Computed values

crystal; space group; method; result; measured
Al2NiNb; No. 119; DFT (PBEsol); "lattice parameter a 3.775 Å; c-axis length 8.089 Å"; -
cubic perovskite barium ruthenate; No. 221; DFT (PBEsol); lattice parameter a 3.975 Å; a = 4.006 Å (powder X-ray diffraction)